Computed values

tetragonal TaZr2N3 [I4/mmm]; r2SCAN; computed band gap 0.00 eV
orthorhombic Sn4AuCs3 [Pmmn]; r2SCAN; volume 43.9 Å³ per atom
KC4O3N2H4I [P21/c]; HSE06; computed band gap 4.04 eV
monoclinic W2HoLiO8 [P2/c]; r2SCAN (remark: 4f moments left out); net magnetic moment 0.00 μB per atom
orthorhombic PtGeSe [Pca2_1]; HSE06; computed least direct gap 1.54 eV; computed band gap with spin-orbit coupling 0.91 eV
monoclinic MoTbO4Cl [C2/m]; r2SCAN; density 4.83 g/cm³; energy above competing phases -38 meV/atom
orthorhombic Ga2Ba3N4 [Pnna]; HSE06; volume 18.1 Å³ per atom [experiment: volume 18.23 Å³/atom (diffraction)]
orthorhombic Rh4HoSi2 [Pnma]; r2SCAN; volume 14.7 Å³ per atom
hexagonal AlFe3Sc2(20-21) [P6_3/mmc]; r2SCAN; surface energy 1.98 J/m²
V2Mo13 [P-1], (-211) surface; r2SCAN; surface energy 3.06 J/m²
triclinic Fe8MgLi16B7O32 [P1]; HSE06; density 3.16 g/cm³; energy above competing phases 69 meV/atom
Ca3Fe2Zr2SiO12 [I41/acd]; r²SCANh; band gap by r2SCANh 3.81 eV; excess of the least direct gap over the band gap by r2SCANh 0.00 eV
Te2SO7 [Pmn21]; HSE06; computed least direct gap 4.98 eV
tetragonal ordered CdTe0.2Se0.8 [I-4]; r²SCAN with spin-orbit coupling; inversion energy by r2SCAN (negative if inverted) 0.93 eV
Sr3Ga2As4 [C2/c], (10-1) surface; the study of adsorption in HSE06 (starting from r²SCAN's structures); adsorption energy of CO by HSE06 -0.31 eV
tetragonal SrCu2SnSe4 (copper strontium tin selenide) [I-4], (211) slab; r2SCAN (remark: may be polar); surface energy 0.32 J/m²
orthorhombic Zn5Mn3 [Cmmm]; r²SCAN+rVV10; volume 13.9 Å³ per atom
thortveitite-type scandium pyrosilicate; a fit to the RPA's screening (on r²SCAN's bands); inverse range of the screening 1.44 Å⁻¹
hexagonal Pt3Mg5 [P6_3/mcm]; r2SCAN; formation energy -0.73 eV per atom
cubic PtCaSb [F-43m]; r²SCAN+rVV10; formation energy -0.94 eV per atom
cubic trisilver phosphate; r²SCANh; formation energy -1.25 eV per atom [experiment: formation enthalpy -990 kJ/mol (cubic, 298 K)]
rhombohedral Sn3Sr [R-3m]; r²SCAN+rVV10; computed band gap 0.00 eV
Pd7Se4 [P21212], (001) surface; the study of adsorption in HSE06+D4 (starting from r²SCAN's structures); adsorption energy of OH by HSE06+D4 0.94 eV
hexagonal NbLaGe3(0001) [P6_3/mmc]; r²SCAN+rVV10; work function 3.45 eV